Computed values

crystal, symmetry, case, theory, remark, result, measured
V2CoIrSi2, P-4m2, -2% strain applied along the [110] axis, PET-MAD-S 1.6 (machine-learned potential), -, "energy relative to the unstrained cell 4.015 meV/atom; uniaxial stress, positive in tension -4.640 GPa", -
Cu2SnTe3, Cmc21, -1% isotropic strain within the (001) plane, MACE-MPA-0 (machine-learned potential), -, "energy relative to the unstrained cell 1.418 meV/atom; mean in-plane stress, positive in tension -0.780 GPa", -
ZrAlGe, Cmcm, -, vdW-DF-cx, doubtful: it includes the strain energy of another functional's geometry, energy of formation -0.59 eV/atom, -
PtSn4, Ccce, "uniaxially strained by +1% along [100], zero transverse strain", HSE06 hybrid DFT, -, calculated band gap 0.00 eV, "unstrained PtSn4 (orthorhombic PtSn4 type, Ccce): band gap 0 eV (metallic, no gap)"
MgMnRu4Ga2, P4/mmm, "P4/mmm chemical order, 100% hetero-pairs", DFT (PBEsol), -, net moment 0.25 μB/atom, -
SbAs3Se6, P21/m, -1.6% strain applied along the [100] axis, HSE06+D3, -, lattice constant a 11.39 Å; lattice constant b 3.791 Å; lattice constant c 12.18 Å; density 5.389 g/cm³; mean distance to the nearest neighbour 2.499 Å; shortest distance from Sb to its first shell of neighbours 2.653 Å, -
Fr2AsOF5, I4mm, pressure: 3 GPa, r²SCAN+D3(BJ), -, volume 19.1 Å³/atom, -
In2O6BrCl, R3m, -, r2SCAN meta-GGA, -, elastic Debye temperature 172.5 K, -
BaAg2Ge3, P6/mmm, at the lattice parameters of BaAg2Sn3, r²SCAN+SOC, -, density of states within about 0.2 eV of the Fermi level 0.433 states/eV per atom, -
H4MnBi3NS6, R3, -, PET-OMat-S (machine-learned potential), without LO-TO splitting, top optical phonon 3228 cm-1, -
TaAu, P4/mmm, -, r2SCAN meta-GGA, -, elastic constant C13 167.7 GPa; elastic constant C33 312.9 GPa; elastic constant C44 122.6 GPa; Poisson's ratio (Hill average) 0.330; longitudinal speed of sound in a polycrystal 4.199 km/s; transverse speed of sound in a polycrystal 2.114 km/s, -
CuAgNi2Al2, Amm2, -, HSE06 hybrid DFT, -, calculated band gap 0.00 eV, -
PdZn4, Immm, -, AM05, doubtful: it includes the strain energy of another functional's geometry, energy of formation -0.25 eV/atom, -
HfMn2AsP, P4/mmm, -, r2SCAN meta-GGA, -, calculated band gap 0.00 eV, -
Hf2NiSi2, C2/m, -, PET-OMat-S (machine-learned potential), -, volume 15.6 Å³/atom, -
Tl3GaAlSb5, Imm2, -, PET-MAD-S 1.6 (machine-learned potential), -, bulk modulus 44 GPa, -
V4FeTe4, I4/m, -, PET-OMat-S (machine-learned potential), -, energy of formation -0.29 eV/atom, -
RuPd2NiSi4, Pm, -, r2SCAN meta-GGA, -, volume 13.7 Å³/atom, -
Ti7Ru, I4/mmm, -, MACE-MPA-0 (machine-learned potential), -, volume 16.4 Å³/atom, -
Ni7GaAs2, I4/mmm, -, DFT-LDA, doubtful: it includes the strain energy of another functional's geometry, energy of formation -0.26 eV/atom, -
BaAlGeH, P3m1, "uniaxially strained by +1.5% along [0001], zero transverse strain", DFT (PBEsol), -, mean distance to the nearest neighbour 2.152 Å; shortest distance from Ge to its first shell of neighbours 2.538 Å; longest distance from Ge to its first shell of neighbours 2.538 Å, -
Ti2Cu7, Fmmm, on the lattice of Ti2Co7, r2SCAN meta-GGA, -, density of states within about 0.2 eV of the Fermi level 0.587 states/eV per atom; shear modulus (Hill average) 55.87 GPa; Young's modulus (Hill average) 153.5 GPa; Poisson's ratio (Hill average) 0.374; longitudinal speed of sound in a polycrystal 5.773 km/s; transverse speed of sound in a polycrystal 2.591 km/s, -
Co8ZnInAl6, Fmmm, -, MACE-MPA-0 (machine-learned potential), -, shear modulus (Hill average) 99.28 GPa; Young's modulus (Hill average) 250.6 GPa; Poisson's ratio (Hill average) 0.262; longitudinal speed of sound in a polycrystal 6.643 km/s; transverse speed of sound in a polycrystal 3.772 km/s; elastic Debye temperature 543.9 K, -
Zr2PtNiSi4, Pm, +1.5% isotropic strain within the (100) plane, PET-OMat-S (machine-learned potential), -, "energy relative to the unstrained cell 3.364 meV/atom; mean in-plane stress, positive in tension 2.199 GPa", -
TiTaAl, P63/mmc, -, PET-OMAD-S (machine-learned potential), -, shear modulus (Hill average) 64.85 GPa; Young's modulus (Hill average) 167.9 GPa; elastic constant C11 229.4 GPa; elastic constant C12 125.7 GPa; elastic constant C13 52.21 GPa; elastic constant C33 305.3 GPa, -
CuZrP2, P4/nmm, -, r²SCAN+D3(BJ)-ATM, -, volume 14.9 Å³/atom, -
MnPd2Sn, Fm-3m, -, PET-OMat-S (machine-learned potential), -, energy of formation -0.43 eV/atom, -
ordered Ge0.5Sn0.5O2, C2, -, r2SCAN meta-GGA, -, mean electron mass 0.48 m_e, -
Cu2Fe5Pd, Imm2, -, SevenNet-0 (machine-learned potential), -, volume 12.3 Å³/atom, -
LiBaTeF, P4/nmm, -, PET-MAD-S 1.6+D3(BJ) (machine-learned potential), without LO-TO splitting, top optical phonon 377 cm-1, -
cubic perovskite LaGaO3, -, -, RPA@r²SCAN, -, energy of formation -2.91 eV/atom, -
NaCdVO4, Cmcm, -, PBE+U, -, "calculated gap between filled and empty bands at the mesh's k-points, which can be wider than the band gap (0 if under 0.1 eV) 3.07 eV", -